Simulation summary

formula	symmetry	system	functional	remark	result	observed
ordered GaSe0.75S0.25	P6_3mc	under 1.5 GPa pressure	HSE06+D3	-	calculated smallest valence-to-conduction band gap at the same k-point 1.997 eV	-
GaSH	Amm2	with the lattice vectors of GaSF	HSE06+D3	-	calculated smallest valence-to-conduction band gap at the same k-point 4.098 eV	-
C5H3ClN2O2	P1	at 4 GPa	HSE06+D3(BJ)	-	calculated smallest valence-to-conduction band gap at the same k-point 3.555 eV	-
Na2Li2MgZnTe4	Cm	-	HSE06	-	calculated smallest valence-to-conduction band gap at the same k-point 2.036 eV; harmonic average of the effective mass of holes over crystal directions 0.538 m_0	-
ordered Hf0.25Ti0.75O2	Cm	+1% (100) biaxial strain	mBJ	-	calculated smallest valence-to-conduction band gap at the same k-point 3.572 eV	-
BiSbSeTe2	C2	under 2 GPa pressure	optB88-vdW	doubtful: the gap is so narrow that the bands may be crossed or inverted	calculated smallest valence-to-conduction band gap at the same k-point 0.364 eV	-
Sr2CuInO3S	P4/nmm	-	SCAN	-	calculated smallest valence-to-conduction band gap at the same k-point 1.095 eV	band gap = 2.29 eV (powder, diffuse reflectance)
Sc3Ga2N5	I-4m2	-	r2SCAN+rVV10	-	calculated smallest valence-to-conduction band gap at the same k-point 2.423 eV	-
Bi2Se3	P2_1/m	-	PBEsol0	-	calculated smallest valence-to-conduction band gap at the same k-point 2.084 eV; median energy of optical transitions 3.903 eV	Bi2Se3 (tetradymite, R-3m): band gap = 0.27 eV (298 K)
SrNb2O6	P-31m	-1.6% (0001) biaxial strain	DD-r2SCANH	-	calculated smallest valence-to-conduction band gap at the same k-point 6.373 eV	unstrained SrNb2O6 (P21/c): band gap = 4.18 eV (powder, UV-vis diffuse reflectance absorption edge)
HgAl4P4Te	R3m	-	SCAN	doubtful: the gap is so narrow that the bands may be crossed or inverted	calculated smallest valence-to-conduction band gap at the same k-point 0.717 eV	-
Cu4ZnHgGe2S2Se6	Cm	-1.5% (001) biaxial strain	HSE06	-	calculated smallest valence-to-conduction band gap at the same k-point 0.873 eV	-